Calculated properties

r²SCAN+rVV10 run on C10H14B2CdCl4N2O4 in P-1 finished: cell volume per atom = 10.9 Å^3/atom [expt.: volume = 11.19 Å³/atom (173 K, diffraction)]